DFT results

evGW@r²SCAN predicts that Ge3SiC4 (P-6m2) (-1% uniaxial strain along [11-20]) has a theoretical bandgap of 2.3 eV.
PBEsol predicts that WN (Pnma) has a volume of 10 Å³ per atom. When WN (P-6m2) is measured, the volume is 10.23 Å³/atom (diffraction).
PBEsol+D3(BJ) gives Al2AgCuS2Te2 (C2) (P1 order with 50% unlike pairs) (remark: doubtful: it includes the strain energy of another functional's geometry) an E_form of -0.4 eV atom⁻¹.
GFN1-xTB (tight binding) gives Ag5FCl4 (I4/mmm) a volume of 22 Å³ per atom.
B3LYP predicts that BCl3 (P63/m) (at 8 GPa) has a theoretical bandgap of 5.6 eV.
r2SCAN gives Ru2ScBa3O9 (P-3m1) an E_form of -2.6 eV atom⁻¹.
r2SCAN predicts that ZrTi2MoN4 (R3m) (-0.5% biaxial strain in the (0001) plane) has an a of 3.059 Å, a unit-cell parameter c of 30.31 Å, a mass per unit volume of 6.872 g/cm³, an average nearest-neighbour interatomic distance of 2.148 Å, a min. Zr–1NN distance of 2.236 Å and a maximum first-shell bond length around zirconium of 2.240 Å.
HSE06 gives Pb2GeS4 (P21/m) an E_form of -0.5 eV atom⁻¹.
r2SCAN predicts that BaCo2Si (P63/mmc) (-3.6% biaxial strain in the (0001) plane, other dimensions held) has a magnetic moment per atom of 0.8 μ_B/atom.
r2SCAN gives Ga3Nb4 (P6/mmm) (+1% uniaxial strain along [1-100]) a DOS within ~0.2 eV of EF of 0.758 states/eV per atom, a strain energy per atom of 0.926 meV per atom and a uniaxial stress σ (positive in tension) of 1.783 GPa.
HSE06 predicts that GaAlTe2 (P4/nmm) (-1.5% biaxial strain in the (001) plane) has a strain energy per atom of 4.132 meV per atom and an average in-plane stress (σxx + σyy)/2 (tensile > 0) of -2.125 GPa.
r2SCAN gives VZr2HfN4 (C2) (no spin) a DOS within ~0.4 eV of EF of 0.451 states/eV per atom and a ΔE with respect to the FM-initialized state of 548.1 meV per V atom.
AM05 gives Ti3Cu4 (I4/mmm) a magnetic moment per atom of 0.0 μ_B/atom.
PBEsol gives Rb2TeO2F4 (I4/m) an electron band mass of 0.89 m₀.
PBEsol gives Pd8Ge2Bi (C2/m) a DOS within ~0.4 eV of EF of 0.421 states/eV per atom.
rVV10 gives C4H5IN2O (P-1) a theoretical bandgap of 3.1 eV.